DFT results

compound; symmetry; functional; remark; K/G; longitudinal sound velocity [km s⁻¹]; transverse speed of sound [km s⁻¹]; vm [km s⁻¹]; Debye temperature [K]; minimum lattice thermal conductivity [W/m-K]; observed
hexagonal Ca₂LaNi₆Zn₉; P6/mmm, No. 191; r²SCAN; metallic, and in good metals electrons carry most of the heat; 2.43; 4.69; 2.42; 2.71; 323; 0.85; -
Zr10MoBi5; I422; r²SCAN; metallic, and in good metals electrons carry most of the heat; 2.15; 4.35; 2.33; 2.60; 272; 0.62; -
tetragonal CdZnS₂; P4̄m2, No. 115; r²SCAN; -; 2.83; 4.74; 2.32; 2.61; 276; 0.66; -
ZrMnAu6; C2/m; r²SCAN; metallic, and in good metals electrons carry most of the heat; 4.12; 3.54; 1.52; 1.71; 196; 0.54; -
trigonal KCdZn₂(BO₃)₂F; P3̄1c, No. 163; r²SCAN; -; 2.66; 5.66; 2.83; 3.18; 405; 1.2; -
AlRhF6; R-3; r²SCAN; -; 1.09; 5.19; 3.34; 3.67; 489; 1.3; -
triclinic C₂₀H₁₆N₂O₂; P1̄, No. 2; r2SCAN+rVV10; -; 2.18; 4.21; 2.25; 2.51; 356; 1.1; -
tetragonal LuFe₂Si₂; I4/mmm, No. 139; r²SCAN; metallic, and in good metals electrons carry most of the heat; 1.92; 5.45; 3.02; 3.37; 407; 1.1; -
tetragonal MgRh₂P₂; I4/mmm, No. 139; r²SCAN; metallic, and in good metals electrons carry most of the heat; 3.09; 6.05; 2.88; 3.23; 392; 1.1; -
monoclinic CaMg₉Pd₃; C2/m, No. 12; r²SCAN; metallic, and in good metals electrons carry most of the heat; 2.25; 5.00; 2.64; 2.95; 322; 0.77; -
Cu2Mo3Se4; P-1; r²SCAN; metallic, and in good metals electrons carry most of the heat; 2.06; 3.55; 1.92; 2.15; 237; 0.57; -
monoclinic La₄SiAsS₂; P2/m, No. 10; r2SCAN+rVV10; metallic, and in good metals electrons carry most of the heat; 1.70; 4.91; 2.82; 3.13; 308; 0.64; -
tetragonal KCdSb; P4/nmm, No. 129; r2SCAN+rVV10; -; 1.92; 3.10; 1.72; 1.92; 181; 0.37; longitudinal speed of sound = 2.688 km/s (tetragonal, ceramic, 300 K, ultrasonic echometer), transverse speed of sound = 1.565 km/s (tetragonal, ceramic, 300 K, ultrasonic echometer), mean speed of sound = 1.736 km/s (polycrystal)
monoclinic CaY₃Mn₄O₁₂; Pm, No. 6; r2SCAN+U; metallic, and in good metals electrons carry most of the heat; 2.52; 7.14; 3.63; 4.07; 544; 1.6; -
monoclinic Sr₂Ca₃LaTe₆; C2/m, No. 12; r2SCAN+rVV10; metallic, and in good metals electrons carry most of the heat; 1.64; 3.96; 2.30; 2.55; 235; 0.46; -
LaSc2Cu4Al; R-3m; r²SCAN; metallic, and in good metals electrons carry most of the heat; 2.75; 4.31; 2.13; 2.39; 269; 0.68; -
MoRh4Pt3; I4/mmm; r²SCAN; metallic, and in good metals electrons carry most of the heat; 2.10; 5.38; 2.91; 3.24; 396; 1.0; -
orthorhombic YAgZn₂; Cmcm, No. 63; r²SCAN; metallic, and in good metals electrons carry most of the heat; 3.53; 4.00; 1.82; 2.05; 229; 0.60; -
Pd3CuGa; Cmcm; r²SCAN; metallic, and in good metals electrons carry most of the heat; 3.34; 4.75; 2.19; 2.47; 306; 0.88; -
monoclinic Y₅Ta₂O₁₂; C2/m, No. 12; r²SCAN; metallic, and in good metals electrons carry most of the heat; 2.23; 6.35; 3.36; 3.76; 471; 1.3; -
Y2Pd3AuGa4; P-4m2; r²SCAN; metallic, and in good metals electrons carry most of the heat; 5.78; 4.04; 1.52; 1.72; 193; 0.56; -
tetragonal AgPb₄O₄Cl; P4/n, No. 85; r2SCAN+rVV10; -; 1.61; 2.32; 1.35; 1.50; 162; 0.37; -
hexagonal Pd₂ZrAl; P6₃/mmc, No. 194; r²SCAN; metallic, and in good metals electrons carry most of the heat; 3.11; 5.30; 2.52; 2.83; 327; 0.87; Pd2ZrAl (Fm-3m): Debye temperature = 189 K (polycrystal, calorimetric, T³ term of the low-temperature heat capacity)
orthorhombic Ba₆RhPt₂; Pnnm, No. 58; r²SCAN; metallic, and in good metals electrons carry most of the heat; 2.24; 2.41; 1.28; 1.43; 121; 0.22; -
Sr(H2PO2)2; C2/c; r2SCAN+rVV10; -; 1.47; 4.02; 2.40; 2.66; 345; 0.94; -
tetragonal Ca₂PdAu₃Zn₄; P4̄m2, No. 115; r²SCAN; metallic, and in good metals electrons carry most of the heat; 5.15; 3.40; 1.34; 1.52; 168; 0.47; -
rhombohedral ScHf₂Zr₄; R3̄m, No. 166; r²SCAN; metallic, and in good metals electrons carry most of the heat; 2.08; 4.38; 2.37; 2.64; 275; 0.62; -
monazite-type CaSeO₄; -; r²SCAN; -; 2.08; 5.44; 2.94; 3.29; 415; 1.1; -
triclinic BaIn₄; P1̄, No. 2; r²SCAN; metallic, and in good metals electrons carry most of the heat; 2.13; 3.03; 1.63; 1.82; 174; 0.36; -
tetragonal ScCu₂Ge₂; I4/mmm, No. 139; r²SCAN; metallic, and in good metals electrons carry most of the heat; 2.09; 5.28; 2.86; 3.19; 380; 0.98; -
Fe5Sn; C2/m; r²SCAN; metallic, and in good metals electrons carry most of the heat; 2.02; 5.49; 3.00; 3.34; 422; 1.1; -
monoclinic C₈H₁₃Br₂NO₄; P2₁, No. 4; r2SCAN+rVV10; -; 1.98; 3.08; 1.69; 1.88; 261; 0.78; -